First-principles data

formula & space group & case & method & remark & result & expt. \\
\hline
Mg$_4$Cs$_8$SbAs$_3$I$_4$ & No. 1 & - & PET-OMAD-S (machine-learned potential) & - & volume 43 Å³/atom & - \\
GeSc$_2$Te$_4$(100) surface & No. 119 & 5.8-Å-thick slab & PBE & - & theoretical smallest direct gap 1.161 eV & - \\
NbTaAs$_3$P & No. 8 & - & MACE-MPA-0 (machine-learned potential) & - & energy of formation -0.5 eV/atom & - \\
ZrSi & P63/mmc & - & PBEsol & - & volume 20 Å³/atom & ZrSi (Cmcm): volume 17.49 Å³/atom (diffraction) \\
Si4Ge3C & P-43m & - & WC & doubtful: it includes the strain energy of another functional's geometry & energy of formation 0.2 eV/atom & - \\
NaLiSi4N6 & Cm & - & PBE & - & hole mass (harmonic mean over directions) 2.420 m_e; energy of mixing from NaSi2N3 and LiSi2N3 in the Cmc21 structure 12.21 meV/atom & - \\
InAlAs2 & R3m & Ge substituting for In, under -1.2% of biaxial strain in the (0001) plane ({111} on the underlying cubic axes), 1 in 7 & PBEsol & doubtful: it includes the strain energy of another functional's geometry & substitution energy 1.0 eV & - \\
indium bismuthide & - & thin film exposing the (100) face, ~10 Å thick, outermost Bi replaced by Sb & PBE & - & mean distance to the nearest neighbour 3.110 Å; height between the outermost atoms 7.388 Å; distance from a replaced site to the nearest atom of the rest of the film 3.048 Å & - \\
Co$_3$FeB$_2$(110) surface & No. 42 & 5.5-Å-thick slab & r²SCAN & - & work function 4.5 eV & - \\
TaSi5Ge6 & P-4m2 & neutral Ta interstitial, 24-atom cell & PBEsol & - & density of states within about 0.4 eV of the Fermi level 0.372 states/eV per atom & - \\
matlockite-type SrFBr(100) surface & No. 129 & 8.3-Å-thick slab & PBE0@PBE & - & electron affinity 1.1 eV & - \\
L12 Au$_3$Pd & No. 221 & - & PBEsol & - & bulk modulus 168 GPa & - \\
NiPdGeSi(010) surface & No. 31 & 11.4-Å-thick slab & PET-OMat-S (machine-learned potential) & - & surface energy 1.2 J/m2 & - \\
CoFeB$_2$(010) surface & No. 26 & 11.7-Å-thick slab & PBEsol & - & density of states within about 0.2 eV of the Fermi level 0.727 states/eV per atom; spin polarisation near the Fermi level -40.05 %; largest spin moment on one atom 2.008 μB & - \\
rock-salt rubidium chloride(001) surface & - & 9.8-Å-thick slab & PBE+D3(BJ) & doubtful: it includes the strain energy of another functional's geometry & surface energy 0.2 J/m2 & - \\
ZrGeO4 & I41/a & (001) surface, 10.5 Å film & r²SCAN & - & theoretical smallest direct gap 4.490 eV & - \\
W2Mo2SeTe7 & Pm & neutral W vacancy (next to 2 Se, 4 Te and 2 W), 24-atom cell & r2SCAN+rVV10 & - & density of states within about 0.4 eV of the Fermi level 0.426 states/eV per atom & - \\
BiSbTe3 & R3m & sheet, 3 layers & LDA (VWN) & doubtful: it includes the strain energy of another functional's geometry & cleavage energy 0.3 J/m2 & - \\
ZrSiO4 & I41/amd & (100) surface, 9.9 Å film & PBE & doubtful: it includes the strain energy of another functional's geometry & surface energy 0.8 J/m2 & - \\
MgZnSSe & P3m1 & - & PBEsol & - & lattice constant a 4.001 Å; lattice constant c 6.499 Å; density 3.699 g/cm³; mean distance to the nearest neighbour 2.383 Å; mean distance from Zn to its 4 nearest neighbours 2.420 Å & - \\
NbP2 & C2/m & - & MACE-MPA-0 (machine-learned potential) & - & volume 16 Å³/atom & - \\
NbSSe & P-3m1 & - & PBE & - & density of states within about 0.2 eV of the Fermi level 0.885 states/eV per atom & - \\
AlBa$_2$Sb & No. 38 & neutral Ba self-interstitial, 32-site supercell, all Δμ = 0 relative to the elemental phases & PBEsol & doubtful: it includes the strain energy of another functional's geometry & defect formation energy 1.2 eV & - \\
LuZrPtAu3 & Cm & - & PBE & doubtful: the cell and its end members may not have kept one structure & energy of mixing from LuZrAu4 and LuZrPt4 in the C2/m structure -64.61 meV/atom & - \\